silicane (SiH) (P-3m1): theory against experiment

Volume. Calculations give 17.4 Å³/atom with r2SCAN meta-GGA. In the lab it is 17.15 Å³/atom (diffraction).